Calculated properties

We ran DFT-r2SCAN on NaLaSn (space group F-43m) and found that its volume per atom is 36 Å3/atom. We ran DFT-r2SCAN on TmCoC2 (space group Amm2) and found that its volume per atom is 11 Å3/atom. When KNiF5 (space group P212121) is calculated with DFT-r2SCAN, the volume per atom is 13 Å3/atom. When SnSe (space group Pmn21) is calculated with DFT-r2SCAN, the volume per atom is 30 Å3/atom. In experiments on SnSe (Fm-3m), the volume is 27.27 Å³/atom (diffraction). When ThAl4C4 (space group I4/m) is calculated with DFT-r2SCAN, the volume per atom is 13 Å3/atom. We ran DFT-PBEsol on Li2AgAu (space group Fm-3m) and found that its volume per atom is 15 Å3/atom. When Bi2Ti2O7 (space group P212121) is calculated with r²SCANh, the volume per atom is 13 Å3/atom. We ran r²SCAN+rVV10 on ordered Mg0.5Cd0.5S (space group P3m1) and found that its volume per atom is 24 Å3/atom.